Computed values

With r2SCAN meta-GGA, we obtain for Na$_{2}$CuAs (Cmcm) a static ε$_{r}$ of 14.9.
Calculations on Hg$_{2}$HfF$_{6}$ (R3m) with r2SCAN meta-GGA yield a calculated minimum vertical gap between the valence and conduction bands of 2.52 eV.
With Boltzmann equation in PET-MAD, on a structure that the potential relaxed and DFT didn't, we obtain for SrZnO$_{2}$ (Pnma) (temperature: 300) a MLIP-BTE ⟨κ$_{lat}$⟩ at 300 K of 4.93 W/(m·K), a largest eigenvalue of the κ$_{l}$ tensor at 300 K (MLIP + BTE) of 6.14 W/(m·K), a lattice thermal conductivity along the least conductive direction at 300 K (BTE, machine-learned potential) of 3.23 W/(m·K), a ratio of largest to smallest principal lattice thermal conductivity at 300 K from the phonon Boltzmann equation with a machine-learnt potential of 1.90, an average isotopically pure lattice thermal conductivity at 300 K (BTE, machine-learning potential) of 4.97 W/(m·K) and a MLIP-predicted mean relative line width of the phonon modes at 300 K from the Peierls-Boltzmann equation of 2.9 %.
Calculations on KSeO$_{2}$F (P2$_{1}$/m) with HSE06 hybrid DFT yield a calculated minimum vertical gap between the valence and conduction bands of 4.90 eV.
Calculations on orthorhombic perovskite LaTmO$_{3}$ with r2SCAN meta-GGA (remark: 4f moments left out) yield a magnetic moment of 0.00 μB per atom.
With r2SCAN+rVV10, from the optical spectrum, we obtain for Li4ZnSi2 (R-3m) (wavelength: 633, thickness: 10) an intraband plasma energy ħω_p of 3.16 eV.
Calculations on CrVO4-type AlPO$_{4}$ with r2SCAN meta-GGA yield an enthalpy of formation of -2.81 eV/atom. Experiment gives AlPO4 (P3221) a formation enthalpy of -1734 kJ/mol (298.15 K, HF solution calorimetry of Juza et al.).
Calculations on HCN (Imm2) with HSE06 hybrid DFT yield a calculated bandgap energy of 7.89 eV.
With r2SCAN+rVV10, we obtain for Na2HgSe2 (Ibam) a magnetic moment of 0.00 μB per atom.
Calculations on BeBC$_{3}$N$_{3}$ (R3m) with r2SCAN meta-GGA yield a static ε$_{r}$ of 3.8.
With DFT (PBEsol), we obtain for TcRh$_{3}$ (P6$_{3}$/mmc) a cell volume per atom of 13.6 Å³/atom.
Calculations on Rb$_{2}$Sn$_{2}$O$_{3}$ (R$\bar{3}$m) with HSE06 hybrid DFT yield a calculated minimum vertical gap between the valence and conduction bands of 1.79 eV, a D$_{calc}$ of 4.58 g cm⁻³ and an energy relative to competing phases of -57 meV atom⁻¹.